First-principles data

DFT-PBEsol run on Sn3GeO8 (Pmmm) finished: energy relative to the ordered Immm structure = 19.78 meV/atom
DFT-PBE run on Cd2Mn2SeTe3 (P3m1), +1% uniaxial strain along [1-100] finished: unit cell dimension a = 4.183 Å, lattice parameter c = 13.64 Å, D_calc = 6.447 g/cm^3, average distance from each atom to its closest neighbor = 2.887 Å, distance from manganese to the closest atom in its first coordination shell = 2.773 Å, distance from Mn to its farthest first-shell neighbor = 3.505 Å
DFT-PBEsol run on TaNbN2 (Cm) finished: D_calc = 11.77 g/cm^3, average distance from each atom to its closest neighbor = 2.200 Å, unit cell dimension a = 10.62 Å, unit-cell edge length b = 2.887 Å, lattice parameter c = 5.775 Å, β (conventional cell) = 105.8 degrees
MACE-MPA-0 (machine-learned potential) run on AgCuAl2 (Pmm2) (remark: without LO-TO splitting) finished: ω_max(Γ) = 309 1/cm
DFT-PBEsol run on CoNiGeSi (Pmc2_1), -3% uniaxial strain along [001] finished: distance from Ge to its farthest first-shell neighbor = 2.702 Å, average transverse strain = 1.461 %
DFT-PBEsol run on Rb3Ca2Cl7 (I4/mmm), +1% biaxial strain in the (110) plane finished: harmonic mean of the directional hole effective masses = 2.178 m_0, strain energy = 0.524 meV/atom, mean in-plane stress σ∥ (positive = tensile) = 0.335 GPa
PBE0@PBE run on Ga3AlO6 (R3), +2% biaxial strain in the (0001) plane, other dimensions held finished: theoretical band gap Eg = 4.89 eV [experiment: Al0.5Ga1.5O3 (alloy, monoclinic beta, C2/m): band gap 5.15 eV (film, XPS energy loss onset)]
AM05 run on Mn3Ge (P6_3/mmc) finished: magnetic moment = 1.03 Bohr magnetons per atom [experiment: Mn3Ge (D0_22, I4/mmm): saturation moment per atom 0.23 μB (298 K, composition Mn3.4Ge)]
DFT (LDA) run on Mo6SbS8 (R-3), +1.5% biaxial strain in the (0001) plane finished: DOS within ~0.4 eV of EF = 0.430 states/eV per atom, strain energy = 3.914 meV/atom, mean in-plane stress σ∥ (positive = tensile) = 2.251 GPa
DFT (LDA) run on hcp Tm (P6_3/mmc), +3% biaxial strain in the (0001) plane finished: ε⊥ (normal to the (0001) plane) = -0.780 %
DFT-PBEsol run on Sb, sheet finished: mean in-plane stiffness (2D Young's modulus) = 39.10 N/m
DFT-r2SCAN run on B2 YZn (Pm-3m) finished: DOS within ~0.2 eV of EF = 0.888 states/eV per atom, mean Fermi velocity ⟨vF⟩ = 3.917 10⁵ m/s
rVV10 run on InGa3Se4 (P3m1) finished: Voigt–Reuss–Hill shear modulus = 16.77 GPa, aggregate Young's modulus Y (VRH) = 42.45 GPa, stiffness matrix element C11 = 77.00 GPa, stiffness matrix element C12 = 22.99 GPa, stiffness matrix element C13 = 13.65 GPa, stiffness matrix element C33 = 37.02 GPa
DFT-r2SCAN run on CoPtNi2Si4 (Pm), -2% uniaxial strain along [001] finished: atomic volume = 12.5 Å³/atom
DFT-PBE run on MgTi2Co2 (P4/mbm) finished: atomic volume = 14.5 Å³/atom
vdW-DF2 run on Mg3CdSnSiO8 (R3m) finished: atomic volume = 12.1 Å³/atom
r2SCAN+rVV10 run on PbSnS3 (R3m) finished: atomic volume = 25.0 Å³/atom
DFT-PBEsol run on MoIrGe (P4/nmm) finished: D_calc = 12.97 g/cm^3, average distance from each atom to its closest neighbor = 2.566 Å, unit cell dimension a = 3.745 Å, lattice parameter c = 6.590 Å, mean Mo-site bond distance (CN = 12) = 2.725 Å
DFT-PBE run on GeSnI4, sheet, -0.75% biaxial strain in its plane finished: CBM effective mass = 0.26 m_0
PBEsol+D3(BJ) run on AuAgGa2 (Fm-3m), at 12 GPa finished: atomic volume = 14.9 Å³/atom
PET-OMat-S (machine-learned potential) run on Ba3SrSi8 (R32) finished: Voigt–Reuss–Hill shear modulus = 25.57 GPa, aggregate Young's modulus Y (VRH) = 65.78 GPa, stiffness matrix element C11 = 87.27 GPa, stiffness matrix element C12 = 33.77 GPa, stiffness matrix element C13 = 31.45 GPa, stiffness matrix element C33 = 94.12 GPa
SevenNet-0+D3(BJ) (machine-learned potential) run on MgZn2O3 (P3m1), P3m1 order with 17% unlike pairs finished: energy relative to the ordered P63mc structure = 2.216 meV/atom
DFT-r2SCAN run on As4Se3S3, sheet, +2% uniaxial strain along a shortest lattice vector (remark: doubtful) finished: harmonic mean of the directional hole effective masses = 1.245 m_0
PET-OMAD-S (machine-learned potential) run on InGaPSb (R3m), -1% biaxial strain in the (0001) plane finished: lowest zone-center optical phonon frequency (negative if imaginary) = 32.30 1/cm
DFT-PBE run on Sc7InN8 (C2/m), +2.25% uniaxial strain along [010] finished: CBM effective mass = 0.30 m_0
MACE-MPA-0 (machine-learned potential) run on HfZrVGeO8 (I-4) finished: stiffness matrix element C11 = 312.7 GPa, stiffness matrix element C12 = 186.7 GPa, stiffness matrix element C13 = 116.3 GPa, stiffness matrix element C33 = 293.3 GPa, stiffness matrix element C44 = 26.56 GPa
PET-OMAD-S (machine-learned potential) run on YAl2GaN4 (Cmmm), +4.5% biaxial strain in the (010) plane, other dimensions held finished: strain energy = 47.36 meV/atom, mean in-plane stress σ∥ (positive = tensile) = 14.57 GPa
optB88-vdW run on TaWCN (Pmm2) finished: DOS within ~0.2 eV of EF = 0.079 states/eV per atom
DFT-PBEsol run on PtPdSe2S2 (P2_1/c), +0.8% biaxial strain in the (001) plane (remark: doubtful: the k-points may have missed a band edge, or a crossing of bands) finished: CBM effective mass = 0.68 m_0
DFT-r2SCAN run on CoNiTi2O6 (R3), +3.6% uniaxial strain along [0001] (remark: not the ground state) finished: magnetic moment = 0.50 Bohr magnetons per atom
r2SCAN+rVV10 run on TiMo3S4Se4 (Pmm2), +3% biaxial strain in the (010) plane finished: unit cell dimension a = 3.361 Å, unit-cell edge length b = 12.50 Å, lattice parameter c = 5.856 Å, D_calc = 5.265 g/cm^3, average distance from each atom to its closest neighbor = 2.492 Å, distance from molybdenum to the closest atom in its first coordination shell = 2.454 Å
DFT-r2SCAN run on RbTe2Se6 (R-3m) finished: unit cell dimension a = 9.545 Å, lattice parameter c = 24.12 Å, D_calc = 4.265 g/cm^3, average distance from each atom to its closest neighbor = 2.716 Å, distance from tellurium to the closest atom in its first coordination shell = 2.682 Å, distance from Te to its farthest first-shell neighbor = 3.060 Å